Simulation summary

* Cu<sub>3</sub>InO<sub>2</sub> (Cmce), (110) face, 6.9 Å film: N12 computed E<sub>g</sub> (direct) 0.565 eV
* delafossite CuYO<sub>2</sub> (R-3m), Ge substituting for Cu, 1 in 7: r2SCAN meta-GGA (remark: doubtful) computed max. energy gap near E<sub>F</sub> 0.626 eV [experiment: undoped CuYO2 (phase not stated): optical gap = 3.5 eV]
* CaC4O4 (I41/amd), (110) surface, 9.7 Å film: PBEsol+D3(BJ) EA 3.29 eV
* Cu<sub>9</sub>Ni<sub>3</sub>Y (P-1), Pt substituting for Cu (next to 10 Cu, 3 Ni and 1 Y), 1 in 18: r2SCAN meta-GGA unit cell dimension a 4.775 Å, length of lattice vector b 6.320 Å, length of lattice vector c 6.337 Å, mean distance between the dopant and its 14 nearest neighbours 2.723 Å, change in cell volume per atom 0.977 %
* Ca4SnP (P4/mmm), neutral P vacancy, 24-atom cell, from the pure elements: DFT (PBEsol) defect formation enthalpy ΔH<sub>f</sub> 3.86 eV
* Ti6CuTe2 (P-62m): r²SCAN+SOC formation enthalpy -0.41 eV/atom
* β-bismuth tantalate: vdW-DF-cx computed max. energy gap near E<sub>F</sub> 3.031 eV, computed occupied-unoccupied gap 3.031 eV [experiment: band gap = 2.77 eV (powder, UV-visible diffuse reflectance)]
* SnPd<sub>2</sub> (Pnma), Pb substituting for Sn, 1 in 8: r²SCAN+SOC electronic density of states near the Fermi level (within about 0.4 eV) 0.343 states/eV per atom